Calculated properties

epsilon-Au3In, under 9 GPa
functional: rMS-RPBEl
cell volume per atom: 17 Å³ per atom
measured: Au3In (Pmmn) at ambient pressure: volume = 17.98 Å³/atom (diffraction)

Al2O3 in R3m, +1.2% biaxial strain in the (10-10) plane
functional: GGA-PBEsol
cell volume per atom: 9 Å³ per atom
measured: unstrained Al2O3 (R-3c): volume = 8.50 Å³/atom (diffraction)

Ba4PI5 in C2/m
functional: PET-OMat-S (machine-learned potential)
cell volume per atom: 50 Å³ per atom

AgCuSc2Se4 in I-4, under 4 GPa
functional: r²SCAN+SOC
cell volume per atom: 24 Å³ per atom